{"formula": "Sr2CaV2O6", "sg": "Imm2", "xc": "PBE+U", "largest atomic spin magnetic moment [Bohr magnetons]": 1.850}
{"formula": "W2AuAl5", "sg": "P4/mmm", "xc": "PET-OMAD-S (machine-learned potential)", "volume per atom [Å3/atom]": 15}
{"formula": "CuAlCr2S6", "sg": "R3", "xc": "DFT-LDA", "volume per atom [Å3/atom]": 16}
{"formula": "SrZrO3", "sg": "Imma", "measured": "SrZrO3 (Pnma): volume = 13.79 Å³/atom (diffraction)", "xc": "DFT (PBE)", "volume per atom [Å3/atom]": 14}
{"formula": "GeSiN2O", "sg": "Cm", "case": "+2% biaxial strain in the (001) plane", "xc": "GLLB-SC", "calculated band gap [eV]": 5.5}
{"formula": "SnPtS4", "sg": "C2/m", "xc": "PBE+D3(BJ)", "formation energy per atom [eV per atom]": -0.5}
{"formula": "Mo3Co8Al", "sg": "R3m", "xc": "PET-OMat-S (machine-learned potential)", "volume per atom [Å3/atom]": 12}
{"formula": "FeCoMn2", "sg": "F-43m", "case": "-2% biaxial strain in the (111) plane", "xc": "MACE-MPA-0 (machine-learned potential)", "E(ε) − E(0) [meV atom⁻¹]": 9.126, "⟨σ∥⟩ (tension positive) [GPa]": -7.068}